{"compound": "Ag", "space_group": "No. 225", "system": "+0.75% biaxial strain in the (110) plane", "method": "EAM (force field)", "volume per atom [Å3/atom]": 17.3, "experiment": "unstrained Ag (Fm-3m): volume = 16.87 Å³/atom (diffraction)"}
{"compound": "ZnAu2SiS4", "space_group": "No. 121", "method": "WC", "volume per atom [Å3/atom]": 20.2}
{"compound": "Au3AgY2Mg2", "space_group": "No. 107", "method": "PET-OMAD-S (machine-learned potential)", "volume per atom [Å3/atom]": 20.0}
{"compound": "Sc2GeTe", "space_group": "No. 166", "method": "r²SCAN", "volume per atom [Å3/atom]": 23.4}
{"compound": "ordered ZnS0.5Se0.25Te0.25", "space_group": "No. 8", "method": "DFT-LDA", "volume per atom [Å3/atom]": 21.5}
{"compound": "OsO4", "space_group": "No. 121", "system": "at 8 GPa", "method": "DFT-LDA", "volume per atom [Å3/atom]": 11.6, "experiment": "OsO4 (C2) at ambient pressure: volume = 16.43 Å³/atom (diffraction)"}
{"compound": "ordered Cd0.25Zn0.75S0.75Se0.25", "space_group": "No. 156", "method": "DFT-LDA", "volume per atom [Å3/atom]": 20.8}
{"compound": "Hg2Cd3S4Se", "space_group": "R3m", "method": "Stillinger-Weber (force field)", "volume per atom [Å3/atom]": 25.5}